First-principles data

Task: estimate the HSE06 result for MnRb3O4 [I-42m] (at p = 2 GPa).
Answer: lattice constant a 6.693 Å, c 7.142 Å, volumetric mass density 3.897 g/cm^3, mean NN distance 2.096 Å, d_min(Rb–first shell) 2.691 Å and longest Rb–neighbour distance in the first coordination sphere 2.956 Å

Q: What does HSE06+D3 give for C2H7NS [Cc] (at p = 1.5 GPa)?
A: The lattice constant a is 5.085 Å, the volumetric mass density is 1.333 g/cm^3, the mean NN distance is 1.140 Å, the d_min(C–first shell) is 1.090 Å, the longest C–neighbour distance in the first coordination sphere is 1.092 Å and the volume strain εV is -6.923 %.
As measured, C2H7NS (Cc) has a = 5.187, b = 9.311, c = 8.847 Å (193 K, X-ray diffraction, on the paper's own axes).

Q: What does PBEsol give for Ni4PtFe3 [C2/m] (-3% biaxial strain parallel to (010))?
A: The lattice constant a is 7.767 Å, the b lattice parameter is 3.692 Å, the c is 6.943 Å, the volumetric mass density is 11.14 g/cm^3, the mean NN distance is 2.401 Å and the d_min(Fe–first shell) is 2.382 Å.

Task: estimate the HSE06 result for Ge4SeTe3 [Pm] (at p = 6 GPa).
Answer: lattice constant a 4.083 Å, b lattice parameter 8.024 Å, c 5.740 Å, volumetric mass density 6.645 g/cm^3, mean NN distance 2.686 Å and d_min(Ge–first shell) 2.590 Å

Task: estimate the PBEsol result for MnCu2SiSe4 [Pmn2_1].
Answer: lattice constant a 7.832 Å, b lattice parameter 6.683 Å, c 6.444 Å, volumetric mass density 5.179 g/cm^3 and mean NN distance 2.345 Å

Task: estimate the HSE06+D3 result for C11H7N [P2_1] (at p = 1.5 GPa).
Answer: lattice constant a 3.754 Å, b lattice parameter 13.21 Å, c 7.151 Å, volumetric mass density 1.455 g/cm^3, mean NN distance 1.139 Å and d_min(N–first shell) 1.157 Å

Task: estimate the r2SCAN result for TaRuPb2O6 [P4/mmm].
Answer: lattice constant a 4.022 Å, c 8.021 Å, volumetric mass density 10.14 g/cm^3, mean NN distance 2.128 Å, d_min(Ru–first shell) 2.011 Å and longest Ru–neighbour distance in the first coordination sphere 2.049 Å

Q: What does r2SCAN give for BiCuBaS3 [P2_1/m] (ε_[010] = +1.5%, uniaxial)?
A: The lattice constant a is 8.648 Å, the b lattice parameter is 4.117 Å, the c is 8.860 Å, the volumetric mass density is 5.499 g/cm^3, the mean NN distance is 2.647 Å and the d_min(S–first shell) is 2.355 Å.

Q: What does r2SCAN give for AlScGa4Y2N8 [Amm2]?
A: The lattice constant a is 6.844 Å, the b lattice parameter is 6.763 Å, the c is 9.086 Å, the volumetric mass density is 5.059 g/cm^3 and the mean NN distance is 1.987 Å.

Q: What does r2SCAN give for Ir2RbCs3Cl2Br10 [Pmm2]?
A: The lattice constant a is 7.513 Å, the b lattice parameter is 7.538 Å, the c is 10.56 Å, the volumetric mass density is 4.827 g/cm^3, the mean NN distance is 2.736 Å and the d_min(Cs–first shell) is 3.731 Å.

Task: estimate the PBEsol result for MnFe4Ni3 [Pmm2] (remark: doubtful).
Answer: lattice constant a 2.446 Å, b lattice parameter 8.024 Å, c 4.327 Å, volumetric mass density 8.887 g/cm^3 and mean NN distance 2.407 Å

Q: What does PBEsol give for CoLaGe3 [I4mm]?
A: The lattice constant a is 4.303 Å, the c is 9.777 Å, the volumetric mass density is 7.626 g/cm^3 and the mean NN distance is 2.468 Å.
Measurements on it find a = 4.351, c = 9.872 Å (tetragonal BaNiSn3 type, 300 K, powder X-ray diffraction).